Benchmark for C4H3Br3N2 (P-1)

Volume
- calculated, r2SCAN+rVV10: 15.29 Å³/atom
- experiment: 15.91 Å³/atom (173 K, diffraction)